When BeIn₂Te₄ (I-42m) is calculated with r²SCAN+rVV10, the ΔH_f is -0.43 eV per atom.
We ran r²SCAN on LaGa₂ (P6/mmm) and found that its ΔH_f is -0.82 eV per atom. When it is measured, the formation enthalpy is -0.717 eV per atom (give or take 0.025, by direct synthesis calorimetry).